First-principles data

[HSE06] orthorhombic TaCuS3 (No. 62), (001) surface plane, t_film = 17.5 Å: calculated direct gap Eg,dir = 1.213 eV; vs experimental value: TaCuS3 (Pnma): optical gap 1.0 eV (roughly, at an unstated temperature, by diffuse reflectance, on a powder)
[GLLB-SC] As4S3Se3 (Cm), sheet, 1 layer: calculated direct gap Eg,dir = 1.649 eV
[HSE06@PBE] monoclinic AlGaO3, (100) surface plane, t_film = 11.8 Å: calculated direct gap Eg,dir = 4.738 eV; vs experimental value: AlGaO3 (alloy, R-3c): band gap 6.45 eV (film, XPS energy-loss onset)
[LDA] CsKSiF6 (F-43m): calculated direct gap Eg,dir = 6.934 eV
[PBEsol] rhombohedral ZrCdN2 (No. 166), (10-10) surface plane, t_film = 3.8 Å: calculated direct gap Eg,dir = 0.344 eV
[HSE06@PBE] tetragonal bismuth oxyselenide (No. 139), (101) surface plane, t_film = 11.1 Å: calculated direct gap Eg,dir = 2.199 eV
[LDA] tetragonal BiSrS2F (No. 129), two-dimensional crystal, 2 ML: calculated direct gap Eg,dir = 0.594 eV; vs experimental value: BiSrS2F (P4/nmm): optical gap 1.07 eV (at an unstated temperature, by optical absorption, on a powder)
[HSE06@PBE] tetragonal Li4OI2 (No. 139), two-dimensional crystal, number of layers: 1: calculated direct gap Eg,dir = 5.688 eV
[rSCAN] 2H-aluminium phosphide, (10-10) surface plane, t_film = 16.7 Å: calculated direct gap Eg,dir = 2.272 eV; vs experimental value: bulk AlP (F-43m): smallest direct gap 3.6 eV (298 K, at zone centre)
[HSE06] chalcopyrite CuGaSe2 (I-42d), (110) surface, 6.0 Å film: calculated direct gap Eg,dir = 1.940 eV; vs experimental value: bulk CuGaSe2 (I-42d): band gap 1.68 eV (bulk)
[HSEsol] monoclinic Sb2SSeTe (No. 11), (010) surface plane, t_film = 8.1 Å: calculated direct gap Eg,dir = 1.942 eV
[LDA] rhombohedral GeBi2Te4 (No. 166), two-dimensional crystal, 2 ML: calculated direct gap Eg,dir = 0.600 eV; vs experimental value: bulk GeBi2Te4 (trigonal, R-3m): band gap 0.19 eV
[HSE06@PBE] AlGaN2 (P3m1), (11-20) surface, 4.8 Å film: calculated direct gap Eg,dir = 2.724 eV
[HSE06] trigonal ordered Mg0.5Zn0.5O (No. 156): calculated direct gap Eg,dir = 3.398 eV; vs experimental value: Mg0.5Zn0.5O (alloy, P63mc): band gap 4.5 eV (film)
[r²SCAN] trigonal ordered Cd0.5Zn0.5O (No. 156): calculated direct gap Eg,dir = 0.402 eV
[PBE] monoclinic ordered Hf0.5Ti0.5O2 (No. 11), (010) surface plane, t_film = 3.6 Å (remark: doubtful: the cells may differ in a second way, such as a distortion that only some of them made, so their differences needn't come from the stated change): calculated direct gap Eg,dir = 3.928 eV
[HSE06] tetragonal ordered Sn0.5Ge0.5O2 (No. 113), (001) surface plane, t_film = 18.3 Å: calculated direct gap Eg,dir = 1.760 eV
[PBE0@PBE] wurtzite ZnS (P63mc): calculated direct gap Eg,dir = 4.210 eV; vs experimental value: band gap 3.91 eV (2H, 2 K, gap at Gamma)
[PBEsol+D3(BJ)] BiSb5Te9 (Cm), sheet, 1 layer: calculated direct gap Eg,dir = 0.963 eV
[HSE06] diamond (carbon), (111) surface plane, 8.2 Å thick hydrogen-passivated film: calculated direct gap Eg,dir = 3.538 eV; vs experimental value: bulk C (diamond, Fd-3m): smallest direct gap 7.3 eV (298 K)
[HSE06@PBE] orthorhombic ordered ZnSe0.5Te0.5 (No. 31), (100) surface plane, t_film = 4.1 Å: calculated direct gap Eg,dir = 3.623 eV; vs experimental value: bulk ZnSe0.5Te0.5 (alloy, F-43m): band gap 2.12 eV
[LDA] antifluorite Li2S (Fm-3m), (111) surface, 16.4 Å film: calculated direct gap Eg,dir = 3.530 eV
[PBE] ilmenite-type zinc metatitanate, (0001) surface plane, t_film = 9.2 Å: calculated direct gap Eg,dir = 3.292 eV; vs experimental value: bulk ZnTiO3 (R-3): band gap 3.06 eV
[PBE+D3(BJ)] trigonal Te (P3121), (0001) surface, 6.0 Å film: calculated direct gap Eg,dir = 0.867 eV; vs experimental value: bulk Te (P3121): band gap 0.32 eV (300 K, direct)